Simulation summary

According to GFN1-xTB (tight binding), AlB3As4 (Imm2) (under an applied pressure of 3 GPa) (remark: doubtful: the average over energy may be far from the value at the Fermi level itself, and can even change the other way) has a DOS within ~0.4 eV of EF of 0.148 states/eV per atom.
According to PBEsol, TiV2NbO8 (Pmmm) has a DOS within ~0.4 eV of EF of 0.468 states/eV per atom, a spin polarisation in the vicinity of the Fermi level of 79.66 % and a maximum local spin moment of 1.096 Bohr magnetons.
According to GFN1-xTB (tight binding), WMoS3Se (Cm) (remark: doubtful: it relaxed to a cell whose proportions differ from the given one's by over 8%) has a computed band gap Eg of 1.5 eV.
At the PBEsol level, tetragonal molybdenum dioxide shows a mean atomic volume of 11 Å³/atom. When it is measured, the volume is 11.02 Å³/atom (diffraction).
According to PET-MAD-S 1.6 (machine-learned potential), CdMgSTe (P3m1) has a mean atomic volume of 29 Å³/atom.
According to rev-vdW-DF2, WOSe (P-6m2) (-4.5% uniaxial strain along [0001]) has a mean atomic volume of 15 Å³/atom.
At the PBE level, wurtzite magnesium telluride (biaxial ε∥ = +1.2%, (0001) plane) shows a mean atomic volume of 35 Å³/atom. As measured, unstrained MgTe (P63mc) has a volume of 32.42 Å³/atom (diffraction).
According to LDA, Al2Se2Te (R3m) (remark: without LO-TO splitting) has a top zone-centre optical mode of 357 cm-1.
At the PET-OMat-S (machine-learned potential) level, tetragonal zirconia (+1.5% axial strain in the [001] direction) shows an elastic strain energy of 1.897 meV per atom and a tension-positive uniaxial stress of 3.397 GPa.
According to optB88-vdW, gold(I) bromide (P6_3mc) has a computed band gap Eg of 0.0 eV.
At the PBE level, Al2PN (P-4m2) (remark: doubtful) shows a DOS within ~0.2 eV of EF of 0.082 states/eV per atom.
At the SevenNet-l3i5 (machine-learned potential) level, Ag3Sb (Pmm2) (remark: doubtful: it relaxed to a cell whose proportions differ from the given one's by over 8%) shows a mean atomic volume of 20 Å³/atom. As measured, Ag3Sb (Pmm2) has a volume of 18.69 Å³/atom (diffraction).